First-principles data

Crystal, Symmetry, Case, measured, Functional, V/N [Å³ per atom]
Sc2NiB2, Cmmm, -, -, r2SCAN meta-GGA, 12.3
LiNa2TeF, #123, -, -, HSE06+D3, 17.3
NaSi2N3, Cmc21, -, "volume 10.59 Å³/atom (293 K, diffraction)", r2SCAN meta-GGA, 10.5
CuLi2H2, #139, -, -, r2SCAN meta-GGA, 8.8
ThTl3, Pm-3m, -, -, r2SCAN meta-GGA, 27.7
IrSrLi6, #166, -, -, r2SCAN meta-GGA, 21.2
Sb2Se2S, #166, -, -, rev-vdW-DF2, 26.1
AlBeRe3Si4, #107, -, -, r2SCAN meta-GGA, 12.7
OsFeSi2, #225, -, -, r2SCAN meta-GGA, 11.6
ZrBeB, Pmmm, -, -, r2SCAN meta-GGA, 11.8
NbKB2O6, #31, without spin polarization, -, r²SCAN+rVV10, 13.2
LiBrO3·H2O, Cm, -, -, rev-vdW-DF2, 11.2
GaTlK2Te4, #121, -, -, DFT (PBEsol), 32.5
Al7Be2Ca3, #166, -, -, DFT (PBEsol), 18.4
MoZr2C2P, #160, -, -, r2SCAN meta-GGA, 13.6
BiLaO2S, #156, -, -, r2SCAN meta-GGA, 19.2